PET-MAD-S 1.6 (machine-learned potential) run on SrCu2Ga (R-3m), -1% uniaxial strain along [0001] finished: strain energy per atom = 0.626 meV atom⁻¹, uniaxial stress (tension positive) = -0.987 GPa
optB88-vdW run on BaCaTi₂O₆ (P4/mmm), +1.5% (001) biaxial strain (remark: doubtful) finished: harmonic average of the effective mass of holes over crystal directions = 1.191 m₀
LDA run on ordered Cd₀.₅Zn₀.₅ (P6̄m2) finished: average volume per atom = 17 Å³/atom
rSCAN run on Mn₃GaN (Pm3̄m) (remark: doubtful) finished: average volume per atom = 13 Å³/atom [lab value: volume = 11.85 Å³/atom (diffraction)]